{"formula": "CdAg2AuSc4", "sg": "R-3m", "case": "under uniaxial strain of +2% in the [0001] direction", "xc": "r²SCAN", "⟨ε⊥⟩ [%]": -0.481}
{"formula": "ZrTaCSn", "sg": "P3m1", "case": "ordering with P3m1 symmetry, 33% of pairs unlike", "xc": "MACE-MPA-0 (machine-learned potential)", "V/N [Å3/atom]": 16.9}
{"formula": "KCO2H", "sg": "Cmcm", "case": "under biaxial strain of +2% in the (100) plane, other dimensions fixed", "xc": "optPBE-vdW", "energy difference ΔE with respect to the unstrained lattice [meV/atom]": 0.896, "mean biaxial stress (tension positive) [GPa]": 0.845}
{"formula": "Pt4Zr2HfGe4", "sg": "Immm", "case": "keeping the HfZr2Ni4Ge4 lattice", "xc": "r²SCAN", "bulk modulus [GPa]": 336}
{"formula": "Pt2V2S6TeSe", "sg": "P1", "xc": "rVV10", "heat of formation [eV/atom]": -0.59}
{"formula": "Co4CuV5", "sg": "P4/mmm", "xc": "GGA-PBEsol", "V/N [Å3/atom]": 11.5}
{"formula": "Cu7Si2", "sg": "P-3m1", "xc": "LDA", "reflectivity at 589 nm [%]": 48.13, "589 nm refractive index": 2.498, "extinction coefficient k at 589 nm": 2.651, "193 nm refractive index": 1.582, "extinction coefficient k at 193 nm": 2.049}
{"formula": "PtPd2Al", "sg": "Fmmm", "case": "+1% uniaxial strain along [100]", "xc": "r²SCAN", "V/N [Å3/atom]": 14.7}
{"formula": "GeSi2C2Sn", "sg": "I-4m2", "xc": "PET-OMat-S (machine-learned potential)", "lowest Γ-point phonon frequency excluding acoustic modes (imaginary reported as negative) [cm⁻¹]": 129.1}
{"formula": "OsRb4O4", "sg": "C2/m", "xc": "r²SCAN", "remark": "doubtful", "direction-averaged hole mass mh (harmonic mean) [m₀]": 5.911}
{"formula": "Ir3Sc4", "sg": "R-3m", "case": "under uniaxial strain of +1% in the [11-20] direction", "xc": "AM05", "near-Fermi-level density of states (DOS, window half-width ≈ 0.2 eV) [states/eV per atom]": 0.598}
{"formula": "CoPb2TeO6", "sg": "R-3", "case": "+3.6% strain along [0001], no Poisson relaxation", "xc": "PBEsol+DMFT", "largest persistent d-electron local moment in the paramagnet [Bohr magnetons]": 2.869, "largest equal-time local magnetic moment of any d shell [Bohr magnetons]": 2.894}
{"formula": "Cu2CdGeTe4", "sg": "I-42m", "xc": "HSE", "theoretical minimum direct energy gap [eV]": 0.685}
{"formula": "Ta4V3CrFe4", "sg": "P2/m", "xc": "r²SCAN", "Cr-site bond length averaged over the 6 nearest neighbours [Å]": 2.407}
{"formula": "Hf3TaC4", "sg": "Pm-3m", "xc": "PET-MAD-S 1.6 (machine-learned potential)", "longitudinal sound velocity vl (polycrystalline) [km/s]": 5.933, "vt (polycrystal) [km/s]": 3.598, "θD from elastic constants [K]": 516.0}
{"formula": "hexagonal K3Bi", "sg": "P63/mmc", "case": "at 4 GPa", "xc": "GGA-PBEsol", "remark": "without LO-TO splitting", "highest Γ-point phonon frequency [cm⁻¹]": 167}
{"formula": "SeOH2", "sg": "Pca21", "case": "at 3 GPa", "xc": "r²SCAN+D3(BJ)", "V/N [Å3/atom]": 10.6}
{"formula": "FeBaGeO6", "sg": "P312", "xc": "vdW-DF-C09", "near-Fermi-level density of states (DOS, window half-width ≈ 0.2 eV) [states/eV per atom]": 0.426, "spin polarisation near the Fermi level [%]": 77.72, "maximum site-projected spin moment [Bohr magnetons]": 1.828}
{"formula": "Y2FeCoGe4", "sg": "P1", "xc": "N12", "remark": "doubtful: it includes the strain energy of another functional's geometry", "energy difference ΔE with respect to the Amm2 ordered configuration [meV/atom]": -16.29}
{"formula": "HgSn2Pb2S5", "sg": "Cm", "xc": "SCAN+rVV10", "effective mass of electrons [m₀]": 0.31}
{"formula": "VHfSeTe3", "sg": "Pm", "xc": "rVV10", "near-Fermi-level density of states (DOS, window half-width ≈ 0.2 eV) [states/eV per atom]": 0.496, "spin polarisation near the Fermi level [%]": 62.42, "Voigt–Reuss–Hill shear modulus [GPa]": 18.19, "VRH-averaged elastic modulus E [GPa]": 46.29, "maximum site-projected spin moment [Bohr magnetons]": 1.500, "Poisson's ratio (Hill)": 0.272}
{"formula": "AlCo3Nb2", "sg": "P4/mmm", "case": "+1.5% (110) biaxial strain", "xc": "GGA-PBEsol", "V/N [Å3/atom]": 13.0}
{"formula": "Zn2Na2AsP", "sg": "P-4m2", "xc": "optB88-vdW", "remark": "doubtful: the gap is so narrow that the bands may be crossed or inverted", "theoretical minimum direct energy gap [eV]": 0.065}
{"formula": "Sc6CSb", "sg": "R-3", "xc": "HISS", "near-Fermi-level density of states (DOS, window half-width ≈ 0.2 eV) [states/eV per atom]": 0.861}
{"formula": "Mg3Fe2Ce", "sg": "P6/mmm", "case": "keeping the CeFe2Al3 lattice", "xc": "GGA-PBEsol", "remark": "doubtful", "near-Fermi-level density of states (DOS, window half-width ≈ 0.4 eV) [states/eV per atom]": 1.809, "maximum site-projected spin moment [Bohr magnetons]": 1.753}
{"formula": "TiS", "sg": "P-6m2", "case": "at 8 GPa", "xc": "GGA-PBEsol", "near-Fermi-level density of states (DOS, window half-width ≈ 0.2 eV) [states/eV per atom]": 0.167, "mean magnitude of the group velocity on the Fermi surface [10⁵ m/s]": 2.305}
{"formula": "wurtzite ZnTe", "sg": "P63mc", "case": "under uniaxial strain of +2% in the [11-20] direction", "xc": "GLLB-SC", "theoretical electronic band gap [eV]": 1.80, "expt.": "ZnTe (P63mc): band gap 2.3 eV (nanostructure, micro-photoluminescence of single nanowires at room temperature)"}
{"formula": "MgGeAs2", "sg": "P-4m2", "xc": "r²SCAN", "heat of formation [eV/atom]": -0.30}
{"formula": "Co3Ni7", "sg": "C2/m", "xc": "EAM (force field)", "Voigt–Reuss–Hill shear modulus [GPa]": 78.72, "VRH-averaged elastic modulus E [GPa]": 206.1, "Poisson's ratio (Hill)": 0.309, "longitudinal sound velocity vl (polycrystalline) [km/s]": 5.661, "vt (polycrystal) [km/s]": 2.975, "θD from elastic constants [K]": 445.8}
{"formula": "CuSrSF", "sg": "P4/nmm", "case": "under uniaxial strain of -3.6% in the [001] direction", "xc": "HSE", "V/N [Å3/atom]": 16.8, "expt.": "unstrained CuSrSF (P4/nmm): volume 16.94 Å³/atom (diffraction)"}
{"formula": "PdSiSe3", "sg": "C2/m", "case": "under uniaxial strain of +2% in the [100] direction", "xc": "r²SCAN+rVV10", "first-shell Si bond distance (max.) [Å]": 2.305}
{"formula": "Rh2O3(II)-type Fe2O3", "sg": "Pbcn", "case": "+1% strain along [100], no Poisson relaxation", "xc": "GGA-PBEsol", "remark": "doubtful", "energy difference ΔE with respect to the unstrained lattice [meV/atom]": 1.293, "longitudinal stress in uniaxial tension (+) or compression (−) [GPa]": 5.142}